Simulation summary

tetragonal ordered Hf$_{0.5}$Zr$_{0.5}$O$_{2}$ (space group I$\bar{4}$m2, tetragonal), +1.5% biaxial strain in the (001) plane
functional: DD-r2SCANH
theoretical smallest direct gap: 6.781 eV

chalcopyrite zinc silicon diarsenide (space group I$\bar{4}$2d, tetragonal)
functional: M06-SX
theoretical smallest direct gap: 1.801 eV
experiment: smallest direct gap = 2.13 eV (300 K, A transition, electroreflectance)

trigonal ordered K$_{0.5}$Na$_{0.5}$ZnAs (space group P$\bar{3}$m1, trigonal)
functional: HSE06
theoretical smallest direct gap: 1.280 eV
hole effective mass (harmonic mean over directions): 0.170 m₀

trigonal elemental selenium, +4.5% biaxial strain in the (0001) plane, other dimensions held
functional: HSE06+D3(BJ)
theoretical smallest direct gap: 2.048 eV
experiment: unstrained Se (P3221): smallest direct gap = 1.95 eV (at an unstated temperature)

rhombohedral RbIrSe$_{2}$ (space group R$\bar{3}$m, rhombohedral), on the lattice of KIrSe2
functional: RS-DDH
theoretical smallest direct gap: 1.874 eV

orthorhombic Ge$_{2}$N$_{2}$O (space group Cmc2$_{1}$, orthorhombic), +3% uniaxial strain along [010]
functional: PBEsol
theoretical smallest direct gap: 2.790 eV

ReO3-type tungstic oxide, +6.75% shear strain between [001] and [110]
functional: PBEsol
theoretical smallest direct gap: 1.407 eV
experiment: unstrained WO3 (P21/c): smallest direct gap = 3.5 eV (direct optical gap, photoelectrochemical)

monoclinic LaGaSe$_{2}$ (space group P2$_{1}$, monoclinic), at 1 GPa
functional: r²SCAN
theoretical smallest direct gap: 1.114 eV